{"compound": "PtPd2", "space_group": "I4/mmm", "system": "(001) surface, 11.9 Å film", "method": "r²SCAN", "specific surface energy [J/m^2]": 1.74}
{"compound": "L10 FePd", "space_group": "P4/mmm", "system": "neutral vacant Fe site, under +1.2% of biaxial strain in the (001) plane, 32-atom cell, Fe-rich", "method": "GGA-PBE", "formation energy [eV]": 1.31}
{"compound": "GaLuO3", "space_group": "R3c", "method": "MACE-MPA-0 (machine-learned potential)", "C44 [GPa]": 64.46, "max. Γ phonon freq. (computed cell) [cm^-1]": 615.4, "ν (Hill average)": 0.308, "longitudinal wave velocity of the polycrystalline aggregate [km/s]": 5.351, "polycrystalline shear wave velocity [km/s]": 2.820, "Debye temperature ΘD from the average sound velocity [K]": 414.9}
{"compound": "ordered Mg0.5Zn0.5O", "space_group": "R-3m", "system": "(11-20) surface, 4.5 Å film", "method": "GGA-PBEsol", "specific surface energy [J/m^2]": 2.00}
{"compound": "Ru2Al3", "space_group": "I4/mmm", "system": "(001) surface, 7.1 Å film", "method": "GGA-PBEsol", "specific surface energy [J/m^2]": 1.50}
{"compound": "ordered Ga0.5Al0.5Sb0.5As0.5", "space_group": "R3m", "system": "(11-20) surface, 4.2 Å film", "method": "r²SCAN", "mean nearest-neighbor separation [Å]": 2.453, "extent of the slab's atomic coordinates along the surface normal [Å]": 2.888, "shortest interatomic distance [Å]": 2.392}
{"compound": "VReSi4", "space_group": "C2/m", "system": "(100) surface, 15.4 Å film", "method": "r²SCAN", "near-Fermi-level density of states (DOS, window half-width ≈ 0.2 eV) [states/eV per atom]": 0.359}
{"compound": "Cr23C6-type Ni23B6", "system": "Pd at the Ni position (next to 4 Ni), 1 in 23", "method": "GGA-PBE", "highest spin magnetic moment among all atomic sites [μ_B]": 0.460}
{"compound": "WPb2", "space_group": "P6222", "system": "(0001) surface, 7.6 Å film", "method": "GGA-PBEsol", "mean nearest-neighbor separation [Å]": 2.874, "extent of the slab's atomic coordinates along the surface normal [Å]": 5.515, "shortest interatomic distance [Å]": 2.712}
{"compound": "GeSc2SeTe3", "system": "neutral vacant Te site (site 2 of 3) in a sheet, 28-atom cell", "method": "GGA-PBEsol", "height difference Δz between the highest and lowest atoms [Å]": 10.62, "average outward displacement of the defect's nearest neighbors [Å]": -0.052, "largest displacement of a host atom [Å]": 0.111}
{"compound": "ordered Ge0.5Si0.5O2", "space_group": "Pmn21", "system": "(100) surface, 5.6 Å film", "method": "PBE+D3(BJ)", "electron affinity [eV]": 5.39}
{"compound": "Mg2CdZnO4", "space_group": "P3m1", "system": "neutral Cd vacancy, 32-atom cell", "method": "GGA-PBEsol", "net μ_spin per cell [μ_B]": 2, "highest spin magnetic moment among all atomic sites [μ_B]": 0.395}
{"compound": "ordered Hf0.5Zr0.5O2", "space_group": "I41/a", "system": "(110) surface, 7.1 Å film", "method": "HSE06@PBE", "electron affinity [eV]": 1.33}
{"compound": "Ta2NbGe6", "space_group": "C222", "method": "RPBE", "N(EF) [states/eV per atom]": 0.448}
{"compound": "ordered LiAl0.25Ga0.75O2", "space_group": "C2", "method": "GGA-PBEsol", "ΔEf [eV/atom]": -2.24}
{"compound": "wurtzite SiC", "system": "(10-10) surface, 8.0 Å film, hydrogen-capped", "method": "HSE06@PBE", "electron affinity [eV]": 1.60}
{"compound": "Al3P2As", "space_group": "I-4m2", "system": "(100) surface, 9.9 Å film", "method": "GGA-PBEsol", "theoretical direct gap Eg,dir [eV]": 1.088}
{"compound": "HfZrCN", "space_group": "R3m", "system": "(11-20) surface, 4.9 Å film", "method": "r²SCAN", "theoretical bandgap energy [eV]": 0.00}
{"compound": "HfN", "space_group": "P63mc", "system": "(11-20) surface, 5.2 Å film", "method": "PET-OMat-S (machine-learned potential)", "specific surface energy [J/m^2]": 1.24}
{"compound": "NbW2", "space_group": "P-3m1", "method": "PET-MAD-S 1.6 (machine-learned potential)", "mean atomic volume [Å^3/atom]": 16.6}
{"compound": "In2NP", "space_group": "R3m", "method": "r²SCAN", "unit-cell edge length a [Å]": 3.841, "lattice parameter c [Å]": 19.16}
{"compound": "ordered ScGa0.5Al0.5O3", "space_group": "Cm", "system": "Mg at the Sc position (4-fold site), 25% Mg", "method": "B3LYP", "theoretical max. energy gap near EF [eV]": 3.059, "theoretical E_gap (HOMO-LUMO) [eV]": 1.867, "net μ_spin per cell [μ_B]": 1, "highest spin magnetic moment among all atomic sites [μ_B]": 0.666}
{"compound": "ordered Hf0.5Zr0.5Si2", "space_group": "Pmma", "system": "(100) surface, 7.3 Å film", "method": "LDA", "work function Φ [eV]": 4.52}
{"compound": "cubic Laves phase ScIr2", "method": "GGA-PBE", "unit-cell edge length a [Å]": 7.406, "expt.": "a = 7.346 Å (C15 Cu2Mg type)"}
{"compound": "BaSeO4", "space_group": "Pnma", "method": "GGA-PBE", "unit-cell edge length a [Å]": 9.161, "unit-cell parameter b [Å]": 5.815, "lattice parameter c [Å]": 7.496, "density [g/cm3]": 4.662, "mean nearest-neighbor separation [Å]": 1.842, "shortest interatomic distance [Å]": 1.656, "expt.": "a = 9.034, b = 5.645, c = 7.364 Å (diffraction, on the paper's own axes)"}
{"compound": "W2MoSi6", "space_group": "Fmmm", "method": "GGA-PBE", "unit-cell edge length a [Å]": 4.566, "unit-cell parameter b [Å]": 7.876, "lattice parameter c [Å]": 13.70}
{"compound": "ZrCuSiAs", "space_group": "P4/nmm", "system": "(100) surface, 5.5 Å film", "method": "GGA-PBE", "mean nearest-neighbor separation [Å]": 2.544, "extent of the slab's atomic coordinates along the surface normal [Å]": 4.057, "shortest interatomic distance [Å]": 2.436}
{"compound": "ordered PbZr0.5Ti0.5O3", "space_group": "Pmm2", "method": "GGA-PBEsol", "unit-cell edge length a [Å]": 4.007, "unit-cell parameter b [Å]": 7.932, "lattice parameter c [Å]": 4.274}
{"compound": "MgCdCl2Br2", "space_group": "Cm", "method": "PBE+D3(BJ)", "ΔEf [eV/atom]": -1.50}
{"compound": "In2GaPAs2", "space_group": "Imm2", "system": "Zn at the In position (next to 4 As), 1 in 10", "method": "r²SCAN", "theoretical max. energy gap near EF [eV]": 0.355, "theoretical E_gap (HOMO-LUMO) [eV]": 0.000}
{"compound": "ordered Sc0.5Ga0.5N", "space_group": "R-3m", "system": "neutral N-on-Ga antisite, 28-atom cell", "method": "HSE", "theoretical max. energy gap near EF [eV]": 2.053, "theoretical E_gap (HOMO-LUMO) [eV]": 2.053}
{"compound": "AgAl", "space_group": "R-3m", "system": "(11-20) surface, 7.3 Å film", "method": "GGA-PBEsol", "near-Fermi-level density of states (DOS, window half-width ≈ 0.2 eV) [states/eV per atom]": 0.317}